Calculated properties

HSEsol predicts that GaYGe [P3m1, no. 156] has a density of states N(E) averaged over approximately E_F ± 0.4 eV of 0.155 states/eV per atom.
r²SCAN50 gives Fe substituting for Cu in Cu2CdSnTe4 [I-42m] (25% Fe) (remark: doubtful: the cells may be in different spin or electronic states, so their differences needn't come from the stated change) a calculated max. energy gap near E_F of 0.981 eV, a calculated energy gap between occupied and unoccupied states of 0.000 eV, a net magnetic moment of the simulation cell (spin only) of 3 μ_B and a largest local magnetic moment (spin contribution) of 3.679 μ_B.
MS2 predicts that Be8Se5O3 [Cm, no. 8] has an average volume per atom of 12.7 Å³/atom.
DFT-r2SCAN predicts that a neutral Mg-on-Pd antisite (next to 6 Au, 2 Mg and 4 Pd) in Mg2Pd5Au5 [C2/m] (36-atom cell, from the pure elements) (remark: doubtful) has an E_form of -1.06 eV.
DFT-PBEsol gives B1 MgTe an average volume per atom of 25.8 Å³/atom. When MgTe (P63mc) is measured, the volume is 32.42 Å³/atom (diffraction).
DD-RSH-CAM gives sulfur at the oxygen position (3-fold site) in ordered K1.5Na0.5MoO4 [P-3m1, no. 164] (substitution level 1/24) a calculated max. energy gap near E_F of 7.027 eV and a calculated energy gap between occupied and unoccupied states of 7.027 eV.
DFT-PBEsol gives a neutral Si interstitial in Y2Ir4GeSi3 [P-4m2] (30-atom cell) a density of states N(E) averaged over approximately E_F ± 0.4 eV of 0.400 states/eV per atom.
DFT-r2SCAN predicts that a neutral tungsten vacancy (14-fold site) in W6Ta5Hf [C2/m, no. 12] (cell size N_atoms = 24) has a density of states N(E) averaged over approximately E_F ± 0.4 eV of 0.947 states/eV per atom.
HISS predicts that U2O2Te [I4/mmm, no. 139] has a net spin moment of 1.20 μB per atom.
DFT-PBEsol predicts that rhodium at the cobalt position in CoHf3 [Cmcm, no. 63] (dopant: Rh, 25%) has a density of states N(E) averaged over approximately E_F ± 0.4 eV of 1.133 states/eV per atom.
r²SCAN+D3(BJ)-ATM predicts that Te substituting for Br in a sheet of CuC2NH2Br (25% Te) (remark: doubtful) has a net magnetic moment of the simulation cell (spin only) of 0.333 μ_B and a largest local magnetic moment (spin contribution) of 0.079 μ_B.
PET-OMat-S (machine-learned potential) predicts that Ir2TaTi [P4/mmm, no. 123] (remark: without LO-TO splitting) has a highest phonon wavenumber at q = 0 (without LO–TO splitting) of 285 cm⁻¹.
DFT-HSE06 predicts that the (100) surface of LaCuIrGe2 [I-4m2] (6.3 Å film) has a density of states N(E) averaged over approximately E_F ± 0.2 eV of 0.360 states/eV per atom.
DFT-r2SCAN gives tungsten at the niobium position in NbBiO4 [C2/c, no. 15] (substitution level 1/4) a net magnetic moment of the simulation cell (spin only) of 1 μ_B.
DFT-PBEsol gives the (0001) surface of C40 NbGe2 (6.8 Å thick layer) a workfunction of 4.22 eV.
rev-vdW-DF2 gives palladium at the gallium position in beta-GaTe (substitution level 1/16) (remark: doubtful: it includes the strain energy of another functional's geometry) an energy of substitution of 1.15 eV.